ordered Ge₁.₅Si₁.₅N₄ (space group #174), +1.5% isotropic strain within the (0001) plane | optB88-vdW | energy relative to the unstrained cell 7.450 meV/atom | mean in-plane stress, positive in tension 6.612 GPa
TiPS3 (space group R-3) | PBE+D3(BJ) | density of states within about 0.2 eV of the Fermi level 0.462 states/eV per atom | spin polarisation near the Fermi level 5.91 % | largest spin moment on one atom 0.502 μB
brannerite-type zinc metavanadate, -1.2% [010] uniaxial strain | r2SCAN | lattice constant a 9.307 Å | lattice constant b 3.455 Å | lattice constant c 6.631 Å | density 4.420 g/cm³ | mean distance to the nearest neighbour 1.745 Å | shortest distance from V to its first shell of neighbours 1.674 Å [expt.: ZnV2O6 (monoclinic ambient phase, C2/m): a = 9.265, b = 3.524, c = 6.589 Å (300 K, powder XRD, on the paper's own axes); unstrained ZnV2O6 (C2): density 4350 kg/m³]
CuAlC₂O₆ (space group #148) | MACE-MPA-0 (machine-learned potential) | formation energy -1.67 eV per atom
HfSi3O8 (space group P3m1), on the lattice of GeSi3O8 | PBEsol (remark: doubtful) | hole mass (harmonic mean over directions) 1.623 m_e
Mo₄InSe₈ (molybdenum indium selenide) (space group #216) | PW91 (remark: doubtful) | density of states within about 0.4 eV of the Fermi level 0.386 states/eV per atom
AlInO₃ (aluminum indium oxide) (space group #167), -1% isotropic strain within the (0001) plane | PBE | volume 10.1 Å³ per atom
wurtzite GaAs (space group P63mc), -2% biaxial strain in the (10-10) plane | PBEsol+D3 | volume 22.2 Å³ per atom [expt.: unstrained GaAs (F-43m): volume 22.59 Å³/atom (diffraction)]